| compound | symmetry | system | theory | remark | result | measured |
|---|---|---|---|---|---|---|
| rhombohedral SnAg4P10 (0001) | R3m | Ag3P termination above 3 P and, on the other side, Ag termination above 3 P | r2SCAN | - | mean surface energy 0.51 J/m²; mean tensile surface stress averaged over directions -0.5 N/m | - |
| monoclinic HfO2 | P21/c | complex of Si on the Hf site and Sc on the Hf site | HSE06 | some electrons of Sc_Hf–Si_Hf(-3) may be the host's own; some electrons of Si_Hf(-2) may be the host's own | binding energy (positive if they attract) (Fermi level at the conduction band's bottom) -0.16 eV | - |
| monoclinic GeSe2O6 | P21/c | Ga on the Ge site, under the most favorable growth conditions for the defect | r²SCAN with HSE06 band edges | - | formation energy with Fermi level in mid gap -0.14 eV | - |
| GdLaSn2O7 | Fd-3m | random mixed crystal | r2SCAN | - | volume 14 Å³ per atom | - |
| Ba2LaBiO6 | C2/m | N on O's site, site 8j at 0.04 0.26 0.31 | r²SCAN with HSE06 band edges | further charges may be stable | emission width at 300 K (hole capture at charge -1) 0.55 eV | - |
| MgAs2 | I4122 | (100) surface, ending in As over 2 Mg, from the bulk band edges | HSE06 | - | ionization potential 5.9 eV | - |
| chalcopyrite CuBSe2 | - | Cu monovacancy | r²SCAN with HSE06 band edges | - | transition level above valence band (0/-1) 0.07 eV; transition level below conduction band (0/-1) 2.33 eV | - |
| diamond-cubic Si | - | diffusion of interstitial Ta, q=+1, unpaired electrons: 2 | r2SCAN | - | migration barrier (in all three dimensions) 2.34 eV | - |
| orthorhombic Ti5Ge4 (001) | Pnma | 2 Ti termination above 2 Ti and Ge | r2SCAN | - | surface energy 2.0 J/m² | - |
| Ca2PtSnO6 | P21/c | N on O's site, site 4e at 0.14 0.2 0.45 | DD-RSH-CAM | - | transition level above valence band (0/-1) 2.64 eV; transition level below conduction band (0/-1) 1.07 eV | - |
| ZnRhF5 | C2/c | F vacancy, site 4e at 0 0.12 0.25 | r²SCAN with HSE06 band edges | - | transition level above valence band (+1/0) 0.81 eV; transition level below conduction band (+1/0) 2.42 eV; transition level above valence band (0/-1) 2.05 eV; transition level below conduction band (0/-1) 1.18 eV | - |
| cubic MoMgBa2O6 | Fm-3m | neutral Mg monovacancy, magnesium chemical potential at its upper limit | r2SCAN | - | formation energy 9.0 eV | - |
| T-YTaO4 | I41/a | (101) surface, ending in O over Y | r2SCAN | - | empty surface states below conduction bottom 0.29 eV; tensile surface stress averaged over directions 3.0 N/m | - |
| hexagonal ZnO (10-10) | P63mc | ZnO termination above ZnO, from the bulk band edges | HSE06 | - | ionization potential 6.9 eV | ZnO (zincite, P63mc): ionisation energy = 7.8 eV (film, nanostructure, nanocrystalline coating, surface not cleaned in vacuum, XPS valence band edge) |
| BiScTe3 | R3m | Te vacancy, site 3a at 0 0 0.82, in the growth that favours it most | r²SCAN+rVV10 with HSE06 band edges | further charges may be stable | formation energy with Fermi level at valence band top (charge +2) 1.47 eV; formation energy with Fermi level at valence band top (charge +1) 2.70 eV; formation energy with Fermi level at valence band top (charge 0) 3.97 eV | - |
| monoclinic TaTi5C6 (131) | C2/m | TaTi5C6 termination above TaTi5C6 | r2SCAN | - | work function 4.2 eV | - |
| tetragonal Pd2UGe2 (101) | I4/mmm | U termination above Pd | r2SCAN | - | work function 2.7 eV | - |
| orthorhombic ordered InBr0.25Cl0.75 | Pmn21 | - | HSE06 | - | calculated layer band gap 3.53 eV | - |
| monoclinic Ca2SiO4 (010) | P21/c | Ca termination above O, O, Ca and O | r2SCAN | - | outer atoms move out from slab middle (Ca) -0.30 Å | - |
| zinc-blende GaAs | F-43m | interstitial Ta | DD-RSH-CAM | - | transition level above valence band (+2/+1) 1.02 eV; transition level below conduction band (+2/+1) 0.51 eV; transition level above valence band (+1/0) 1.38 eV; transition level below conduction band (+1/0) 0.15 eV | - |
| monoclinic ZrO2 | - | complex of Si on the Zr site and Hf on the Zr site | HSE06 | some electrons of Hf_Zr–Si_Zr(-2) may be the host's own; some electrons of Si_Zr(-2) may be the host's own | binding energy (positive if they attract) (Hf_Zr(0) + Si_Zr(-2) → Hf_Zr–Si_Zr(-2)) 0.02 eV | - |
| Ag0.875Cu0.125AlSe2 | I-42d | random mixed crystal | r2SCAN | - | mixing energy 4.7 meV/atom; interaction parameter 0.170 eV per shared site; density 4.92 g/cm³; volume above Vegard's law -0.1 % | - |
| orthorhombic GeSe (201) | - | Se termination above Se and 2 Ge, from the bulk band edges | HSE06 | - | electron affinity 4.1 eV | GeSe (Pnma): electron affinity = 4.27 eV (ionisation energy less the band gap) |
| Fr2ZrW3O12 | C2 | interstitial H, in the growth that favours it most | r²SCAN with HSE06 band edges | further charges may be stable | formation energy with Fermi level in mid gap -0.08 eV | - |